Calculated properties

With HISS, we obtain for a slab cut parallel to the (100) plane of Ba₂Cu₂O₃ (around 13 Å in thickness, indices relative to the ordered structure's axes, outermost Ba exchanged for Pb) an ionization potential of 5.47 eV.
With GGA-PBEsol, we obtain for In₂CrAlO₆ (space group R3) an electron effective mass of 0.33 m_e.
Calculations on the (100) surface of HfTi2Ge2 (space group P4/mbm) (10.4 Å film) with HSE (remark: doubtful: it includes the strain energy of another functional's geometry) yield a surface energy of 2.32 J/m2.
With HISS, we obtain for a (10-10) slab of Nb₂FeGa₃ (space group P6₃/mmc) (film thickness 13.1 Å) (remark: doubtful: it includes the strain energy of another functional's geometry) a surface energy of 1.73 J/m2.
Calculations on a neutral Fe vacancy (site 4 of 6) in MnFe14Zn (space group Cmmm) (32-atom cell) with GGA-PBEsol yield a density of states within about 0.4 eV of the Fermi level of 1.101 states/eV per atom, a spin polarisation near the Fermi level of 22.74 %, a net spin moment of the cell of 59.64 μB and a largest spin moment on one atom of 2.378 μB.
Calculations on the neutral Va_Al defect in HfTi₄Al₂C₃ (space group R-3m) (pure-element reservoirs, 40-atom supercell) with SG4 (remark: doubtful: it includes the strain energy of another functional's geometry) yield a formation energy of 3.00 eV.
With SevenNet-l3i5 (machine-learned potential), we obtain for a (1 0 1) slab of K₂SCl₄Br₂ (space group I4/m) (film thickness 17.0 Å) a surface energy of 0.02 J/m2.
With optB86b-vdW, we obtain for Ag₂Al₂TeSe₃ (space group C2) a theoretical band gap of 1.13 eV.
With HSE, we obtain for the (010) surface of Bi3AsS3 (space group P21/m) (8.2 Å film) a theoretical smallest direct gap of 1.053 eV.
Calculations on Cu3Au-type Mn₃Sb with rev-vdW-DF2 yield a theoretical band gap of 0.00 eV.
With HSEsol, we obtain for a (1 0 0) slab of V₂RhGa (space group I4/mmm) (film thickness 8.2 Å) a theoretical band gap of 0.00 eV.
Calculations on the (11-20) surface of Fe2CoNi (space group R3m) (7.4 Å film) with HSE (remark: doubtful: the cells may differ in a second way, such as a distortion that only some of them made, so their differences needn't come from the stated change) yield a work function of 3.98 eV.
Calculations on the As_O defect (3-fold site) in monoclinic hafnium(IV) oxide (space group P2₁/c) (substituted fraction x = 1/16) with LDA (remark: doubtful) yield a theoretical widest gap near the Fermi level of 1.507 eV. In the lab, undoped HfO2 (monoclinic, P21/c) shows a band gap of 6.0 eV (approximate).
With HSE, we obtain for a (0 1 0) slab of Ti₃Ru (space group Immm) (film thickness 4.4 Å) (remark: doubtful: it includes the strain energy of another functional's geometry) a surface energy of 2.23 J/m2.
Calculations on a (1 1 0) slab of Ti₂FePtSb₂ (space group I-42d) (film thickness 8.5 Å) with GGA-PBEsol yield an ionization potential of 4.38 eV.
With r²SCAN, we obtain for the neutral Ti_Si defect in TiPd₅Si (space group P4/mmm) (28-atom supercell) a mean outward shift of the defect site's first shell of neighbours of 0.052 Å and a largest shift of a host atom of 0.055 Å.
Calculations on the neutral Va_Co defect in FeCoNi₄ (space group Pmm2) (pure-element reservoirs, 36-atom supercell) with MACE-MPA-0 (machine-learned potential) yield a formation energy of 1.58 eV.
With r²SCAN, we obtain for TaVO₅ (space group Pnma) a lattice constant a of 11.89 Å, a lattice constant b of 5.550 Å and a lattice constant c of 6.974 Å. Experiment gives TaVO5 (Pnma) a = 11.86, b = 5.516, c = 6.928 Å (diffraction, on the paper's own axes).
Calculations on a (1 0 1) slab of Nb₅Ir₄Rh (space group P4/mmm) (film thickness 5.6 Å) with GGA-PBEsol yield a surface energy of 3.03 J/m2.
Calculations on MgSc4In3 (space group Pmma) with GGA-PBEsol yield a density of states within about 0.4 eV of the Fermi level of 0.832 states/eV per atom.
With r²SCAN, we obtain for Fe2P2O7 (space group P21/c) a magnetic moment of 0.73 μB/atom.
Calculations on ZnCoTe₂O₆ (space group P2₁/c) with r²SCAN+rVV10 yield a formation energy of -1.24 eV/atom.
Calculations on a free-standing 2D crystal of HfTiS₄ (space group C2/m) (3-layer) with LDA yield a theoretical band gap of 0.28 eV.
Calculations on the neutral Va_Sb defect in ScSbO₄ (space group C2/c) (24-atom supercell) with r²SCAN yield a mean outward shift of the defect site's first shell of neighbours of 0.268 Å and a largest shift of a host atom of 0.479 Å.